First-principles data

At the GGA-PBEsol level, monoclinic Ga₂InP₃ (#5) shows a computed smallest valence-to-conduction band gap at the same k-point of 1.263 eV. At the rVV10 level, substitutional P on the Se site (site 2 of 4) in monoclinic HfSeTe (#6) (1 in 8) shows a D(E) averaged from about 0.4 eV below to about 0.4 eV above EF of 0.233 states/eV per atom. According to HSE, the (11-20) surface of RbAlSbH (R3m) (4.4 Å film) has a computed electronic band gap of 2.31 eV. According to WC, YGaAl2 (P4/mmm) has a computed electronic band gap of 0.00 eV. At the PET-MAD-S 1.6 (machine-learned potential) level, monoclinic Hg₄MgSSe₃Te (#6) shows a polycrystalline shear modulus in the Voigt-Reuss-Hill approximation of 13.54 GPa, a Hill Young's modulus EH of 36.90 GPa, a highest Gamma-point phonon wavenumber of the calculated cell of 303.9 cm-1, an excess enthalpy over a mechanical mixture of R3m MgHg₄SSe₄ and R3m MgHg₄STe₄ of 11.00 meV per atom, a Poisson's ratio νH in the Hill approximation of 0.363 and a longitudinal wave velocity of the polycrystalline aggregate of 3.026 km s⁻¹. At the SCAN+rVV10 level, cubic OsV (#221) shows a D(E) averaged from about 0.4 eV below to about 0.4 eV above EF of 1.129 states/eV per atom. At the r²SCAN level, Nb4Pt (C2/m) shows a cell volume per atom of 17.2 Å^3/atom. According to GGA-PBEsol, neutral Zn on the Y site in trigonal AgMg₃Y₃Zn₂ (#157) (27-atom cell) has a D(E) averaged from about 0.4 eV below to about 0.4 eV above EF of 0.776 states/eV per atom. According to GGA-PBEsol, a neutral H interstitial in tetragonal InMgNSc₂ (#123) (30-atom cell, from the pure elements) has a formation enthalpy of -0.02 eV. According to r²SCAN, the (11-20) surface of RbSnInCl6 (P312) (10.6 Å film) has an E_surf of 0.09 J/m^2. At the HSE06+D3(BJ) level, neutral S on the Pt site (site 1 of 5) in trigonal Pt₅S₅Se₄Te (#156) (45-atom cell) shows a D(E) averaged from about 0.4 eV below to about 0.4 eV above EF of 0.150 states/eV per atom. At the r2SCAN+rVV10 level, a neutral Cl interstitial in orthorhombic ClCs₄I₃ (#65) (32-atom cell, from the pure elements) shows a formation enthalpy of 0.11 eV. According to HSE06+D3, an ultrathin sheet of rhombohedral SbSe₃Si (#148) (2 layers) has a cleaving energy of 0.21 J/m^2. At the HSE level, the (110) surface of TiFeCuAl (F-43m) (4.1 Å film) (remark: doubtful: it includes the strain energy of another functional's geometry) shows an E_surf of 2.09 J/m^2. At the WC level, the (100) surface of tetragonal BeCN₂ (#119) (11.8 Å film) shows an electron affinity (EA) of 2.21 eV. At the MS0 level, a slab model of the (110) surface of As₂GaIn (about 8 Å thick, with Sb for the outermost As) shows a valence band maximum below the vacuum level of 4.50 eV. According to mBJ, In2Ga3AlAs6 (P2) has a computed largest gap near EF of 1.219 eV and a computed HOMO-LUMO energy gap ΔEHL of 1.219 eV. According to PET-OMat-S (machine-learned potential), SrNiSn3 (I4mm) has a cell volume per atom of 25.1 Å^3/atom. In experiments on it, the volume is 24.44 Å³/atom (diffraction). At the PET-OMAD-S (machine-learned potential) level, La6GeSe5 (C2/m) shows a cell volume per atom of 27.8 Å^3/atom. At the SevenNet-0 (machine-learned potential) level, Bi substituting for Se in Hg3Se2Cl2 (I213) (1 in 8) shows a substitution energy of 0.33 eV. At the PET-OMAD-S (machine-learned potential) level, cubic HfMoZnZr (#216) (remark: without LO-TO splitting) shows an ω_max(Γ) of 198 cm-1. According to HSEsol, the (110) surface of fergusonite gadolinium orthoniobate (9.6 Å film) has a valence band maximum below the vacuum level of 6.21 eV. At the GGA-PBEsol level, substitutional As on the N site in orthorhombic Al₂NP (#26) (1 in 16) shows a substitution energy of 2.30 eV. According to SG4, substitutional Te on the Zn site in chalcopyrite zinc tin diphosphide (#122) (25% Te) has a computed HOMO-LUMO energy gap ΔEHL of 0.065 eV. According to GGA-PBEsol, a neutral Pd interstitial in rhombohedral palladium monotelluride (#160) (30-atom cell) has a D(E) averaged from about 0.4 eV below to about 0.4 eV above EF of 0.453 states/eV per atom. At the GGA-PBEsol level, a neutral missing Ca atom in rhombohedral CaSSeSr (#160) (28-atom cell) (remark: doubtful: the moment doesn't fit the electron count, so bands are partly filled on this k-mesh) shows a net magnetic moment of the simulation cell (spin only) of 1.289 μB and a largest atomic spin magnetic moment of 0.193 μB. According to r²SCAN, Zn substituting for Au (site 3 of 3) in MgPd2Au5 (Pbam) (1 in 20) has a lattice parameter a of 5.706 Å, a b-axis length of 11.41 Å, a length of lattice vector c of 4.071 Å, an average distance from the dopant site to its 12 nearest neighbors of 2.827 Å and a volumetric strain based on volume per atom of -0.614 %. At the r²SCAN level, the (0001) surface of hexagonal CrRu₃ (#194) (8.4 Å film) shows a work function φ of 4.75 eV. According to r²SCAN, the (001) surface of CoNiSi (Pnma) (7.0 Å film) has a computed electronic band gap of 0.00 eV. According to HSE, the (110) surface of HfS (I41md) (13.1 Å film) has an electron affinity (EA) of 2.63 eV. At the GGA-PBEsol level, tetragonal Pd₁₂Ti₃Zr (#123) shows a D(E) averaged from about 0.4 eV below to about 0.4 eV above EF of 0.809 states/eV per atom. At the r2SCAN+D3(BJ) level, tetragonal Al₄InPSb₄ (#82) (remark: doubtful: it includes the strain energy of another functional's geometry) shows a formation energy from the elements of -0.29 eV atom⁻¹.